orthorhombic NdGaO3 (+2% biaxial strain in the (001) plane) was studied in LAK, where its largest spin moment on one atom equals 2.730 μB. Measurements on NdGaO3 (Pnma) find an ordered moment of 1.1 μB (for Nd, roughly, below about 1 K, by neutron diffraction, on a powder).
Within MACE-MPA-0 (machine-learned potential), Co4 Ir1 Ni1 (P3m1) is found to have a volume of 11.8 Å³/atom.
Within HSE06+D3, Cl1 Ge1 H3 (Cmc21) (+2% biaxial strain in the (001) plane, other dimensions held) is found to have a mean electron effective mass of 0.59 m_e.
B6 Y1 (Pm-3m) was studied in vdW-DF-cx, where its density of states within about 0.2 eV of the Fermi level equals 0.122 states/eV per atom.
Au3 Cu1 (P21/m) was studied in r²SCAN, where its volume equals 16.2 Å³/atom. Experimentally, Au3 Cu1 (Pm-3m) has a volume of 15.58 Å³/atom (diffraction).
Within r²SCAN, Ta1 Ti1 (P4/nmm) (-3% biaxial strain in the (100) plane) is found to have a density of states within about 0.2 eV of the Fermi level of 1.788 states/eV per atom, a mean Fermi velocity of 3.320 10⁵ m/s, an energy relative to the unstrained cell of 15.42 meV/atom and a mean in-plane stress, positive in tension of -3.831 GPa.
Within PBEsol+D3(BJ), C5 N4 (R3c) (+1% biaxial strain in the (11-20) plane) (remark: doubtful) is found to have a mean electron effective mass of 2.88 m_e.
Within HSE06, La1 Se1 Te1 Tl1 (R3m) is found to have a calculated band gap of 1.89 eV.